crystal & symmetry & method & result & expt. \\
\hline
HgYCsSe$_{3}$ & Cmcm & DFT-HSE06 & V/N 32 Å^3/atom & volume = 30.65 Å³/atom (153 K, diffraction) \\
Li$_{2}$Rh$_{3}$ & R$\bar{3}$m & PBEsol+DMFT & calculated band gap E$_{g}$ 0.0 eV & - \\